Simulation summary

formula; space group; functional; volume per atom [A^3/atom]; measured
Al2Ga2N3P; Pm; SevenNet-l3i5 (machine-learned potential); 13.1; -
BiAuPtBaSb; #11; DFT-PBEsol; 25.7; -
Mo4S6TeSe; P1; r²SCAN+D3(BJ); 19.2; -
BaSbO2Cl; #63; DFT-HSE06; 21.1; volume 20.63 Å³/atom (diffraction)
CrMo4W4; #69; DFT-r2SCAN; 15.4; -
BaSrCdPBi; #36; DFT-HSE06; 32.9; -
ZnAg2Sr; #166; DFT-r2SCAN; 24.3; -
Rh6Mg5Si; #65; DFT-PBEsol; 14.2; -